Computed values

Ga1 Ge1 Zr6 [P-6m2, No. 187] by PET-OMat-S (machine-learned potential) -> volume 20.6 Å³/atom
O3 Ti1 Zn1 [Cmc2_1, No. 36], [010] axis strained uniaxially by -1.5% by optB86b-vdW -> volume 10.6 Å³/atom
Mg3ZnSi4O12 [C2] by DFT (r2SCAN) -> volume 13.9 Å³/atom
rhombohedral graphite (C) [R-3m], at 4.5 GPa by rev-vdW-DF2 -> volume 8.0 Å³/atom [lab value: C (R-3m) at ambient pressure: volume 8.74 Å³/atom (diffraction)]